[r²SCAN+D3(BJ)] N₂Se₃O₂ in C2/c, No. 15: G_Hill = 7.17 GPa, modulus of elasticity (Hill average) = 18.77 GPa, ν_H = 0.309
[DFT (PBEsol)] Sr₄SbCl₅ in Immm, No. 71 (remark: doubtful): mean electronic dielectric constant ε_∞ = 4.140, directionally averaged long-wavelength refractive index = 2.035
[r2SCAN meta-GGA] MoIr2 in Cmcm: min. optical phonon freq. at Γ (imag. as negative) = 98.91 1/cm
[vdW-DF-C09] ScCu₄Al in F4̄3m, No. 216: theoretical VBM–CBM gap = 0.00 eV
[AM05] AgCuF₆ in R3̄, No. 148 (remark: doubtful: a missing or small moment may come from starting with too little spin, or none): largest single-site spin moment (m_max) = 0.000 μ_B
[r2SCAN meta-GGA] Y₆Al₅InO₁₈ in Cm, No. 8 (remark: doubtful): directionally averaged hole effective mass (harmonic mean) = 1.774 m₀
[HSE06 hybrid DFT] NbRu2Al in Fm-3m, +1% uniaxial strain along [111]: mean atomic volume = 14.4 Å³/atom [measured: unstrained NbRu2Al (Fm-3m): volume = 14.43 Å³/atom (diffraction)]
[DFT (PBEsol)] ZrMo4VN6 in R3: mean atomic volume = 9.9 Å³/atom
[PET-OMat-S (machine-learned potential)] LiCdPTe₄ in I4̄, No. 82, -2.4% axial strain in the [110] direction: mean atomic volume = 35.1 Å³/atom
[HSE06 hybrid DFT] Cd₂HgMgSe₄ in Pmm2, No. 25: theoretical minimum vertical band gap = 1.377 eV
[DFT (PBEsol)] La₂Rh₃Ge in R3̄m, No. 166, -1.5% (0001) biaxial strain: mean atomic volume = 18.0 Å³/atom
[HSE06 hybrid DFT] SrPtGe₂Si in I4mm, No. 107: density of states N(E) averaged over approximately E_F ± 0.2 eV = 0.293 states/eV per atom